{"formula": "VMoN", "sg": "P4/nmm", "xc": "optB86b-vdW", "volume per atom [Å3/atom]": 11.0}
{"formula": "In5Zn", "sg": "Cmmm", "xc": "HSE06", "volume per atom [Å3/atom]": 25.0}
{"formula": "chalcopyrite magnesium silicon arsenide", "sg": "I-42d", "measured": "band gap 1.83 eV", "xc": "DD-RSH-CAM", "calculated lowest direct bandgap [eV]": 1.860}
{"formula": "B2 PdCu", "sg": "Pm-3m", "xc": "LDA", "remark": "without LO-TO splitting", "highest phonon wavenumber at q = 0 (without LO–TO splitting) [1/cm]": 230}
{"formula": "Rb2HfCl4Br2", "sg": "I4/m", "xc": "TASK", "remark": "doubtful", "electron effective mass [m_e]": 2.91}
{"formula": "CaAg2Au3", "sg": "R3m", "xc": "HSE06", "calculated energy gap [eV]": 0.00}
{"formula": "BaH2CdO2Cl2", "sg": "P3m1", "xc": "HSE06", "ρ_calc [g/cc]": 4.036, "mean nearest-neighbor separation [Å]": 1.800, "unit-cell parameter a [Å]": 4.088, "unit-cell edge length c [Å]": 10.08, "average Ba-site bond length (3 nearest neighbors) [Å]": 2.529}
{"formula": "Pd4Au", "sg": "Immm", "case": "ε_biax = +1.5% in the (010) plane", "xc": "r2SCAN+SOC", "density of states within about 0.2 eV of the Fermi energy [states/eV per atom]": 1.639}
{"formula": "TaTiSi4", "sg": "Cm", "xc": "HSE06", "remark": "doubtful: it includes the strain energy of another functional's geometry", "formation enthalpy [eV atom⁻¹]": -0.09}
{"formula": "CaNbNO2", "sg": "I4cm", "case": "same cell size and shape as SrNbNO2", "xc": "r2SCAN", "highest phonon frequency at q = 0 for the cell used in the calculation [1/cm]": 915.9}
{"formula": "SrGeSn2O6", "sg": "Imm2", "xc": "r2SCAN", "remark": "doubtful: this method may have relaxed the cell to another structure than the given one", "volume per atom [Å3/atom]": 13.1}
{"formula": "rhombohedral bismuth telluride", "measured": "highest zone-centre phonon 138.7 cm⁻¹ (rhombohedral tetradymite-type, single crystal, 15 K, polarized Raman)", "xc": "LDA", "remark": "without LO-TO splitting", "highest phonon wavenumber at q = 0 (without LO–TO splitting) [1/cm]": 141}
{"formula": "ZrGeO4", "sg": "I41/amd", "measured": "ZrGeO4 (I41/a): bulk modulus 238 GPa", "xc": "PBEsol", "incompressibility [GPa]": 205}
{"formula": "NaAlS2", "sg": "I-42d", "xc": "r2SCAN", "remark": "doubtful", "orientationally averaged effective hole mass (harmonic average) [m_e]": 0.806}
{"formula": "BaCu2Te2", "sg": "I4/mmm", "xc": "PBEsol", "remark": "doubtful: two programs disagree under PBEsol", "lowest optical-branch frequency at the BZ center (negative for an imaginary mode) [1/cm]": 25.36}
{"formula": "Rb2TaSCl5", "sg": "I4mm", "xc": "r2SCAN", "static k value": 6.9}
{"formula": "VW", "sg": "P2_1/m", "xc": "SOGGA11", "volume per atom [Å3/atom]": 15.1}
{"formula": "Zr2Pt2GaSb", "sg": "I-42d", "case": "at 4 GPa", "xc": "PET-MAD-S 1.6 (machine-learned potential)", "lowest optical-branch frequency at the BZ center (negative for an imaginary mode) [1/cm]": 95.65}
{"formula": "ScInW2N6", "sg": "Pm", "case": "ε_biax = -2% in the (100) plane", "xc": "SevenNet-0 (machine-learned potential)", "remark": "without LO-TO splitting", "highest phonon wavenumber at q = 0 (without LO–TO splitting) [1/cm]": 840}
{"formula": "TaPd2Al", "sg": "Cmmm", "xc": "PET-OMAD-S (machine-learned potential)", "highest phonon frequency at q = 0 for the cell used in the calculation [1/cm]": 328.9}
{"formula": "In3N2P", "sg": "P3m1", "case": "+2% strain applied along the [11-20] axis", "xc": "SevenNet-0 (machine-learned potential)", "remark": "without LO-TO splitting", "highest phonon wavenumber at q = 0 (without LO–TO splitting) [1/cm]": 476}
{"formula": "Mg2PtZn", "sg": "P4/mmm", "xc": "HSE06", "volume per atom [Å3/atom]": 16.4}
{"formula": "GaNbO4", "sg": "C2/m", "case": "-1.5% biaxial strain in the (001) plane", "xc": "r2SCAN+D3(BJ)-ATM", "elastic strain energy [meV atom⁻¹]": 6.548, "average in-plane stress (tensile positive) [GPa]": -5.749}
{"formula": "L12 FePd3", "sg": "Pm-3m", "case": "+4.5% biaxial strain in the (110) plane", "measured": "unstrained FePd3 (Cu3Au type (L1_2), Pm-3m): saturation moment per atom 0.975 μB", "xc": "LDA", "magnetic moment per atom [μB per atom]": 1.04}
{"formula": "CaGeTe2", "sg": "R-3m", "xc": "r2SCAN", "calculated lowest direct bandgap [eV]": 1.794}
{"formula": "beta-lead dioxide", "sg": "P4_2/mnm", "measured": "volume 13.87 Å³/atom (diffraction)", "xc": "PBEsol", "volume per atom [Å3/atom]": 14.2}
{"formula": "Mg2Sc3AlO8", "sg": "R-3m", "xc": "MACE-MPA-0 (machine-learned potential)", "incompressibility [GPa]": 156}
{"formula": "Mg2Cd3SeTe4", "sg": "R3m", "case": "+2.4% biaxial strain in the (10-10) plane, other dimensions held", "xc": "r2SCAN+rVV10", "calculated energy gap [eV]": 0.92}
{"formula": "MgZn4S4Te", "sg": "R3m", "xc": "PET-MAD-S 1.6+D3(BJ) (machine-learned potential)", "Voigt–Reuss–Hill shear modulus [GPa]": 28.25, "E_Hill [GPa]": 74.21, "elastic tensor component C11 [GPa]": 106.2, "elastic tensor component C12 [GPa]": 49.56, "elastic tensor component C13 [GPa]": 40.84, "elastic tensor component C33 [GPa]": 121.7}
{"formula": "zirconium dialuminide (ZrAl2)", "sg": "P6/mmm", "xc": "r2SCAN+D3(BJ)-ATM", "volume per atom [Å3/atom]": 17.8}
{"formula": "RbScTe2", "sg": "P6_3/mmc", "xc": "r2SCAN", "orientationally averaged effective hole mass (harmonic average) [m_e]": 0.368}
{"formula": "NbOClBr2", "sg": "C2", "xc": "PBEsol", "remark": "doubtful: it includes the strain energy of another functional's geometry", "formation enthalpy [eV atom⁻¹]": -1.64}